Simulation summary

With r²SCAN+D3(BJ), we obtain for S substituting for Te in In3GaTeSe3 (P3m1) (1 in 4) a unit cell dimension a of 3.998 Å, a lattice parameter c of 16.96 Å, a ⟨d⟩ from the doped site to its 3 NNs of 2.518 Å and a relative change in mean atomic volume of -1.601 %.

With PBEsol, we obtain for rhombohedral SbFeO<sub>3</sub> (#161) a unit cell dimension a of 5.540 Å and a lattice parameter c of 13.72 Å.

With PBE, we obtain for monoclinic Ni<sub>4</sub>GeSi<sub>3</sub> (#6) a unit cell dimension a of 5.215 Å, a b-axis lattice constant of 3.408 Å and a lattice parameter c of 5.669 Å.

With PBE, we obtain for Al substituting for Zn in ZnTe (F-43m) (1 in 16) a unit cell dimension a of 6.211 Å, a ⟨d⟩ from the doped site to its 4 NNs of 2.689 Å and a relative change in mean atomic volume of 1.444 %.

With PBEsol, we obtain for L10 MnGa (P4/mmm) (under +1.5% of biaxial strain in the (001) plane) a unit cell dimension a of 2.727 Å and a lattice parameter c of 3.510 Å.

Calculations on monoclinic Zn<sub>2</sub>MgTe<sub>3</sub> (#8) with r2SCAN yield a unit cell dimension a of 16.36 Å, a b-axis lattice constant of 4.393 Å, a lattice parameter c of 10.52 Å and a conventional unit cell angle β of 105.9 deg.

Calculations on a freestanding sheet of phosphorus (biaxial strain ε<sub>∥</sub> = +0.8%) with PBE yield a unit cell dimension a of 3.326 Å, a b-axis lattice constant of 4.660 Å and a z<sub>max</sub> − z<sub>min</sub> of the atomic positions of 2.099 Å.

Calculations on Al<sub>Sn</sub> in cubic tin(IV) sulfide (#227) (Al doping level: 25%) with PBEsol yield a unit cell dimension a of 10.16 Å, a ⟨d⟩ from the doped site to its 6 NNs of 2.423 Å and a relative change in mean atomic volume of -5.609 %.

With PBEsol, we obtain for Pb<sub>Ga</sub> (site 1 of 2) in trigonal AlGaN<sub>2</sub> (#156) (Pb doping level: 25%) a unit cell dimension a of 3.190 Å, a lattice parameter c of 10.64 Å and a relative change in mean atomic volume of 7.348 %.

Calculations on CsCl-type ruthenium monosilicide (#221) with PBE yield a unit cell dimension a of 2.936 Å, a density of 8.478 g cm⁻³, a ⟨d<sub>NN</sub>⟩ of 2.542 Å and a shortest nearest-neighbor distance of 2.542 Å. When it is measured, a = 2.9 Å (α, CsCl type) and the density is 8.5 g/cm³ (β, B2).

Calculations on As<sub>Si</sub> (site 1 of 4) in monoclinic PdPt<sub>3</sub>Si<sub>4</sub> (#6) (As doping level: 6.25%) with PBE yield a unit cell dimension a of 5.669 Å, a b-axis lattice constant of 3.613 Å, a lattice parameter c of 6.040 Å, a ⟨d⟩ from the doped site to its 8 NNs of 2.709 Å and a relative change in mean atomic volume of 1.094 %.

With PBEsol, we obtain for Hf<sub>Zr</sub> (next to 2 C and 4 N) in tetragonal Zr<sub>2</sub>CN (#123) (sublattice concentration 1/16) a unit cell dimension a of 3.259 Å, a lattice parameter c of 4.602 Å, a ⟨d⟩ from the doped site to its 6 NNs of 2.282 Å and a relative change in mean atomic volume of -0.217 %.

With PBEsol, we obtain for rhombohedral Sn<sub>2</sub>Si<sub>3</sub>C<sub>5</sub> (#160) a unit cell dimension a of 3.273 Å and a lattice parameter c of 40.46 Å.

Calculations on half-Heusler titanium cobalt antimonide with r2SCAN yield a unit cell dimension a of 5.856 Å. In experiments on it, a = 5.883 Å (C1b half-Heusler, X-ray powder diffraction).

Calculations on Nb<sub>Ti</sub> in cubic Re<sub>2</sub>TaTi (#225) (sublattice concentration 1/8) with PBE yield a unit cell dimension a of 6.335 Å, a ⟨d⟩ from the doped site to its 8 NNs of 2.749 Å and a relative change in mean atomic volume of 0.448 %.

With PBE+D3(BJ), we obtain for As<sub>Se</sub> (site 3 of 3) in trigonal W<sub>2</sub>Se<sub>3</sub>Te (#156) (As doping level: 8.33%) a unit cell dimension a of 3.341 Å, a lattice parameter c of 12.86 Å, a ⟨d⟩ from the doped site to its 3 NNs of 2.542 Å and a relative change in mean atomic volume of -0.808 %.